Within WC, Zr2SrBaO6 [Amm2, no. 38] is found to have a volume of 14.4 Å³/atom.
Within PBEsol, A15 Cr3Si is found to have a density of states within about 0.2 eV of the Fermi level of 0.690 states/eV per atom.
Within HSE06, SnGeTe3 [P21/c, no. 14] is found to have a calculated band gap of 0.79 eV.
Within HSE06, Ti4Mo [I4/m] is found to have a density of states within about 0.2 eV of the Fermi level of 1.058 states/eV per atom.
Within SevenNet-0 (machine-learned potential), Sr2Ca2SiGe [P-4m2, no. 115] is found to have a volume of 33.9 Å³/atom.
NiAg8 [I4/mmm, no. 139] was studied in r²SCAN+rVV10, where its density of states within about 0.2 eV of the Fermi level equals 0.312 states/eV per atom.
Zn2Nb [I4/mmm, no. 139] was studied in PET-OMat-S (machine-learned potential), where its bulk modulus equals 118 GPa.
Within r2SCAN, GaAuLaCa [P42/mmc, no. 131] (remark: doubtful) is found to have an energy relative to the F-43m order of 28.08 meV/atom.
Zn4Hg3CdSe8 [P3m1, no. 156] was studied in HSE06, where its energy of formation equals -0.62 eV/atom.
Within r2SCAN, Ru3Ti4 [R-3, no. 148] is found to have a density of states within about 0.4 eV of the Fermi level of 0.654 states/eV per atom.
Within PBEsol, hcp Co [P63/mmc, no. 194] is found to have a density of 9.467 g/cm³, a mean distance to the nearest neighbour of 2.435 Å, a lattice constant a of 2.455 Å, a lattice constant c of 3.961 Å and a mean distance from the Co site to its 12 nearest neighbours of 2.445 Å. Experimentally, it has a density of 8.9 g/cm³ (α, hexagonal) and a = 2.502, c = 4.059 Å (α, hcp).
Within r2SCAN, Zn3Pt12Cr [P4/mmm, no. 123] ((001) in-plane biaxial strain of -1%) is found to have a net moment of 0.17 μB/atom.
Within PET-MAD-S 1.6 (machine-learned potential), Hf2N [P42/mnm, no. 136] is found to have an energy of formation of -1.37 eV/atom.
Fe3Ge [Pm-3n, no. 223] was studied in r2SCAN, where its net moment equals 1.99 μB/atom. When Fe3Ge (P63/mmc) is measured, the net moment is 1.5 μB/atom (by magnetisation measurements).
RbFr3BrCl3 [Amm2, no. 38] (in the Fr3KBrCl3 lattice) was studied in mBEEF, where its calculated smallest direct gap equals 5.039 eV.
Within PET-MAD-S 1.6+D3(BJ) (machine-learned potential), C2H12N12O4 [C2/c, no. 15] (under 4 GPa) is found to have a volume of 8.0 Å³/atom. As measured, C2H12N12O4 (C2/c) at ambient pressure has a volume of 9.21 Å³/atom (173 K, diffraction).
C4H8N10O8 [P-1] was studied in r²SCAN+D3(BJ) (remark: doubtful), where its hole mass (harmonic mean over directions) equals 6.764 m_e.
AlCdCu4 [C2/m, no. 12] was studied in PET-OMAD-S (machine-learned potential), where its shear modulus (Hill average) equals 32.33 GPa, its Young's modulus (Hill average) equals 89.12 GPa, its Poisson's ratio (Hill average) equals 0.379, its longitudinal speed of sound in a polycrystal equals 4.468 km/s, its transverse speed of sound in a polycrystal equals 1.976 km/s and its elastic Debye temperature equals 281.2 K.
Within r²SCAN+SOC, GaAl3N3Sb [Cm] (remark: doubtful: it includes the strain energy of another functional's geometry) is found to have an energy of formation of -0.68 eV/atom.
GaPt6Sc [P4/mmm, no. 123] was studied in SevenNet-l3i5 (machine-learned potential), where its volume equals 15.7 Å³/atom.
RhK2CsO2 [I4/mmm, no. 139] was studied in r2SCAN, where its volume equals 23.6 Å³/atom.
CdZn3Se3Te [R3m] was studied in GW (G0W0@r²SCAN), where its calculated smallest direct gap equals 1.800 eV.
IrTa [Pnma, no. 62] was studied in HSE06 (remark: doubtful: it relaxed to a cell whose proportions differ from the given one's by over 8%), where its volume equals 16.5 Å³/atom. Measurements on IrTa (Pmma) find a volume of 15.47 Å³/atom (diffraction).
Si4H8N2S2 [C2/c, no. 15] was studied in HSE06, where its calculated band gap equals 4.30 eV.